Within PBEsol, Cu2HPSe4 in P1 (on the lattice of Cu2HPS4) is found to have a direction-averaged hole mass mh (harmonic mean) of 0.245 m0.

Within WC, hexagonal mercury telluride in P6₃/mmc, hexagonal is found to have a formation energy of -0.03 eV/atom. In the lab, HgTe (F-43m) shows a formation enthalpy of -7.6 kcal/mol (298 K).

hexagonal zirconium ditelluride in P6₃mc, hexagonal (+1.2% uniaxial strain along [11-20]) was studied in rev-vdW-DF2, where its average volume per atom equals 30.8 Å^3/atom.

tetragonal Ca₄Mn₄P₄CN₃ in I4mm, tetragonal was studied in PBEsol+DMFT, where its long-time d-shell moment in the paramagnet (maximum over sites) equals 1.100 μB, its instantaneous d-shell moment (maximum over sites) equals 2.136 μB and its quasi-particle mass in units of the bare band mass equals 2.516.

orthorhombic GaBPAs in Pmm2, orthorhombic was studied in PET-OMat-S (machine-learned potential) (remark: without LO-TO splitting), where its highest optical phonon frequency at Γ equals 621 cm⁻¹.

monoclinic Mn₃FePd₄ in P2/m, monoclinic was studied in r²SCAN, where its calculated VBM–CBM gap equals 0.00 eV.

Within MACE-MPA-0 (machine-learned potential), trigonal Sr₂SnTe₃ in P3̄m1, trigonal is found to have a Voigt–Reuss–Hill shear modulus of 20.98 GPa, a Young's modulus (Voigt–Reuss–Hill average) of 52.71 GPa, an elastic stiffness constant C11 of 64.45 GPa, an elastic stiffness constant C12 of 19.70 GPa, an elastic stiffness constant C13 of 26.25 GPa and an elastic stiffness constant C33 of 51.55 GPa.

Within M05-2X, orthorhombic MgZnS₂ in Pmc2₁, orthorhombic (-2.4% uniaxial strain along [010]) is found to have a calculated VBM–CBM gap of 6.01 eV.

Within HSE06, hexagonal TiNiGe in P6̄m2, hexagonal is found to have a formation energy of -0.63 eV/atom.

orthorhombic Ag₂UO₄ in Cmmm, orthorhombic was studied in r²SCAN, where its electron effective mass m* equals 4.82 m0.

Within PBEsol, rhombohedral Pt₂CuAl₄ in R3̄m, rhombohedral is found to have an average volume per atom of 15.1 Å^3/atom.

Within SCAN, hexagonal yttrium monoselenide in P6₃mc, hexagonal is found to have a near-Fermi-level density of states (DOS, window half-width ≈ 0.2 eV) of 1.727 states/eV per atom, an average electron speed at the Fermi level of 1.570 10⁵ m/s and a total energy with respect to the NaCl-type structure of 521.6 meV atom⁻¹.

Within AM05, monoclinic Sc₄SiGeTe₂ in P2/m, monoclinic is found to have a near-Fermi-level density of states (DOS, window half-width ≈ 0.2 eV) of 0.200 states/eV per atom.

Within HSE06, rhombohedral Sc₄AuCu₂Ga in R3̄m, rhombohedral is found to have a formation energy of -0.56 eV/atom.

orthorhombic WMoIr₂Co₄ in Amm2, orthorhombic (+1% biaxial strain in the (001) plane, other dimensions held) was studied in PBEsol, where its nearest-neighbor distance averaged over all atoms equals 2.555 angstrom, its shortest Ir–neighbor distance in the first coordination shell equals 2.565 angstrom and its distance from Ir to its farthest first-shell neighbor equals 2.725 angstrom.

Within PBEsol, tetragonal Ti₆CoPt in I4/mmm, tetragonal (+2% biaxial strain in the (001) plane) is found to have a strain-induced change in total energy of 7.586 meV atom⁻¹ and an average in-plane normal stress (+ tensile, − compressive) of 3.939 GPa.

monoclinic BaSrCa₂Zn₄Sn₄ in C2/m, monoclinic was studied in PBEsol, where its average volume per atom equals 25.7 Å^3/atom.

monoclinic Pt₄S₅Te₃ in Pm, monoclinic was studied in vdW-DF-C09 (remark: doubtful: it includes the strain energy of another functional's geometry), where its formation energy equals -0.38 eV/atom.

Within MACE-MPA-0 (machine-learned potential), monoclinic Ba₂Ir₃O₈ in C2/m, monoclinic (+2.4% biaxial strain in the (001) plane) is found to have a strain-induced change in total energy of 4.602 meV atom⁻¹ and an average in-plane normal stress (+ tensile, − compressive) of 1.929 GPa.

tetragonal HfPd₉Ga₂ in P4/mmm, tetragonal was studied in r²SCAN, where its elastic stiffness constant C33 equals 215.3 GPa, its elastic stiffness constant C44 equals 88.15 GPa, its Poisson's ratio (Voigt–Reuss–Hill average) equals 0.353, its polycrystalline longitudinal sound velocity equals 4.680 km/s, its speed of sound (shear waves, polycrystal) equals 2.232 km/s and its Debye temperature derived from elastic moduli equals 302.7 K.

Within PBEsol, hexagonal RbKNaP in P6₃mc, hexagonal is found to have a direction-averaged hole mass mh (harmonic mean) of 1.003 m0, a Voigt–Reuss–Hill shear modulus of 10.11 GPa, a Young's modulus (Voigt–Reuss–Hill average) of 25.31 GPa, an elastic stiffness constant C11 of 35.01 GPa and an elastic stiffness constant C12 of 12.46 GPa.

Ge2Sb2Se5 in Cm (+1.5% uniaxial strain along [100]) was studied in r²SCAN (remark: doubtful: the cells may differ in a second way, such as a distortion that only some of them made, so their differences needn't come from the stated change), where its average volume per atom equals 26.7 Å^3/atom.

triclinic C₁₀H₂CuF₁₂O₄ in P1̄, triclinic (at 2 GPa) was studied in rVV10, where its average volume per atom equals 10.4 Å^3/atom. Experimentally, C10H2CuF12O4 (P-1) at ambient pressure has a volume of 12.02 Å³/atom (100 K, diffraction).

orthorhombic In₃SiSn₄ in Cmmm, orthorhombic was studied in PET-OMAD-S (machine-learned potential) (remark: doubtful), where its K0 equals 50 GPa.